{"formula": "Be4B (tetraberyllium boride)", "sg": "P4/nmm", "xc": "B3LYP", "elastic constant C33 [GPa]": 310, "elastic constant C44 [GPa]": 168, "elastic constant C66 [GPa]": 122}
{"formula": "KLuW2O8 (potassium lutetium tungstate)", "sg": "C2/c", "xc": "B3LYP", "remark": "without LO-TO splitting", "highest zone-center phonon frequency [cm-1]": 945}
{"formula": "2MC-Sb5O7I", "case": "at the r2SCAN+rVV10 geometry", "xc": "HISS", "calculated least direct gap [eV]": 3.93, "lab value": "optical gap = 3.3 eV (2MC, single crystal, 298 K, optical absorption edge)"}
{"formula": "C15 LaRh2", "sg": "Fd-3m", "xc": "HSE", "lattice constant a [Å]": 7.619, "lab value": "a = 7.646 Å (C15, X-ray diffraction)"}
{"formula": "Ba3MgTa2O9 (barium magnesium tantalate)", "sg": "P-3m1", "xc": "r²SCANh", "static dielectric constant": 27, "lab value": "static permittivity = 25 (ceramic, at 10.5 GHz)"}
{"formula": "Heusler Pd2HfAl", "sg": "Fm-3m", "xc": "r²SCAN0", "formation energy [eV/atom]": -1.0}
{"formula": "cubic cadmium fluoride", "case": "crystal structure from r2SCAN with D4 dispersion", "xc": "r²SCAN", "remark": "of the electrons alone, at long wavelengths", "refractive index": 1.63, "birefringence": 0.000, "lab value": "refractive index = 1.55 (at 589 nm)"}
{"formula": "Li2MoO4 (lithium molybdate)", "sg": "R-3", "xc": "RPBE", "remark": "of the electrons alone, at long wavelengths", "refractive index": 1.65, "birefringence": 0.00816}
{"formula": "IrSe2", "sg": "Pnma", "xc": "HSE", "calculated least direct gap [eV]": 1.16}
{"formula": "PbO", "sg": "P4/nmm", "xc": "revPBE+D3", "calculated least direct gap [eV]": 2.10, "lab value": "smallest direct gap = 2.84 eV (300 K, optical absorption)"}
{"formula": "Ce3Al intermetallic", "sg": "P63/mmc", "xc": "DFT-LDA", "lattice constant a [Å]": 6.495, "lattice constant c [Å]": 5.177, "lab value": "a = 7, c = 5.42 Å (polycrystal, X-ray diffraction)"}
{"formula": "anosovite-type tantalum(V) nitride", "xc": "HSE", "remark": "the highest of several in any direction", "LO phonon at Γ [cm⁻¹]": 979}
{"formula": "scheelite-type lead molybdate", "xc": "RPBE", "remark": "the highest polar mode's", "TO phonon at Γ [cm⁻¹]": 735}
{"formula": "Tl2CeP2S7", "sg": "P21/c", "xc": "DFT-LDA", "net magnetic moment [μB/atom]": 0.1}
{"formula": "α-Cd3P2", "sg": "P42/nmc", "xc": "AM05", "volume [Å³/atom]": 23, "lab value": "Cd3P2 (Pn-3m): volume = 22.25 Å³/atom (diffraction)"}
{"formula": "zinc-blende ZnS", "sg": "F-43m", "xc": "rVV10", "isotropic shear modulus [GPa]": 32.1, "isotropic Young's modulus [GPa]": 83.5, "isotropic Poisson's ratio": 0.302, "elastic constant C11 [GPa]": 96.3, "elastic constant C12 [GPa]": 57.5, "elastic constant C13 [GPa]": 57.5, "lab value": "shear modulus = 31.5 GPa (cubic), Young's modulus = 74.5 GPa (Cleartran grade), Poisson's ratio = 0.32 (polycrystal, 293 K, multispectral grade), C11 = 98.1 GPa (zinc blende), C12 = 64.6 GPa (sphalerite, single crystal, 298 K)"}
{"formula": "tetragonal KO2", "sg": "I4/mmm", "xc": "vdW-DF2", "net magnetic moment [μB/atom]": 0.3}
{"formula": "K2Si2O5 (potassium disilicate)", "sg": "Cc", "xc": "SCAN", "volume [Å³/atom]": 15, "lab value": "volume = 15.15 Å³/atom (150 K, diffraction)"}
{"formula": "rocksalt rubidium iodide", "sg": "Fm-3m", "xc": "optB86b-vdW", "TO phonon at Γ [cm⁻¹]": 80.1, "lab value": "zone-centre TO phonon = 75 cm⁻¹ (infrared reflectivity oscillator fit)"}
{"formula": "MoI2 (molybdenum diiodide)", "sg": "Cmce", "xc": "HSE", "remark": "it relaxed far from the starting structure", "calculated band gap [eV]": 2.6}
{"formula": "NdIr2", "sg": "Fd-3m", "xc": "GGA-PBE", "volume [Å³/atom]": 19, "lab value": "volume = 18.33 Å³/atom (diffraction)"}
{"formula": "wurtzite GaN", "sg": "P63mc", "xc": "vdW-DF-cx", "elastic constant C33 [GPa]": 373, "elastic constant C44 [GPa]": 89.3, "elastic constant C66 [GPa]": 106, "lab value": "C33 = 398 GPa (wurtzite, single crystal, bulk), C44 = 105 GPa (wurtzite), C66 = 123 GPa"}
{"formula": "Ba3MgNb2O9 (barium magnesium niobate)", "sg": "P-3m1", "xc": "DFT-LDA", "volume [Å³/atom]": 13, "lab value": "volume = 13.65 Å³/atom (diffraction)"}
{"formula": "CaWO4", "sg": "I41/a", "xc": "HSE06+D3", "volume [Å³/atom]": 13, "lab value": "volume = 13.03 Å³/atom (diffraction)"}
{"formula": "HgCl2 (mercury(II) chloride)", "sg": "Pnma", "xc": "rev-vdW-DF2", "lattice constant a [Å]": 12.663, "lattice constant b [Å]": 6.029, "lattice constant c [Å]": 4.315, "lab value": "a = 12.776, b = 5.986, c = 4.333 Å (on the paper's own axes)"}
{"formula": "topaz-OH (Al2SiO4(OH)2)", "sg": "Pnma", "xc": "optB86b-vdW", "lattice constant a [Å]": 9.011, "lattice constant b [Å]": 8.569, "lattice constant c [Å]": 4.685}
{"formula": "CoSn-type RhPb", "xc": "BLYP", "lattice constant a [Å]": 5.885, "lattice constant c [Å]": 4.612, "lab value": "a = 5.678, c = 4.428 Å (CoSn type, X-ray diffraction)"}
{"formula": "tetragonal gadolinium dicarbide", "xc": "B3LYP", "volume [Å³/atom]": 15}
{"formula": "monoclinic WO3", "sg": "P21/c", "case": "on the r2SCAN structure", "xc": "G0W0 from r²SCAN", "calculated least direct gap [eV]": 3.20, "lab value": "smallest direct gap = 3.5 eV (direct optical gap, photoelectrochemical)"}
{"formula": "galena (PbS)", "sg": "Fm-3m", "xc": "GGA-PBE", "elastic constant C33 [GPa]": 125, "elastic constant C44 [GPa]": 20.1, "elastic constant C66 [GPa]": 20.1, "lab value": "C44 = 23 GPa (300 K)"}
{"formula": "CoB", "sg": "Pnma", "xc": "HSEsol", "volume [Å³/atom]": 7, "lab value": "volume = 7.86 Å³/atom (diffraction)"}
{"formula": "AlB2-type terbium diboride", "xc": "vdW-DF3-opt2", "volume [Å³/atom]": 12, "lab value": "volume = 12.20 Å³/atom (diffraction)"}